Simulation summary

compound	space group	system	experimental value	functional	heat of formation [eV/atom]
Sc3RuC4	Immm	-	-	r²SCAN	-0.57
CsKS₃	Cmc2₁	-	-	r2SCAN+rVV10	-0.95
C15 ZrMo₂	-	-	formation enthalpy = -17.4 kJ/mol (powder, high-temperature direct synthesis calorimetry)	r²SCAN	-0.13
SmPt2In	P63/mmc	-	-	PBE	-0.93
RbTlCrF₄	I4̄m2	-	-	r2SCAN+U	-2.49
Mg₂IrH₅	P4/nmm	-	-	r²SCAN	-0.43
Bi₂Ge₂Te₂Se₃	P3̄m1	-	-	r2SCAN+D4	-0.27
ThRu	Pnma	-	ThRu (orthorhombic, Cmcm): formation enthalpy = -121.8 kJ/mol (298 K)	r²SCAN	-0.50
LaMnO₄	I4₁/amd	-	-	PBE	-2.44
SrNiPd₄Sb₃	Amm2	without spin polarization	-	r²SCAN	-0.59
YbMgO₂	R3̄m	-	-	LDA	-3.03
Ba₂YAlSe₅	Cmc2₁	-	-	r2SCAN+rVV10	-2.02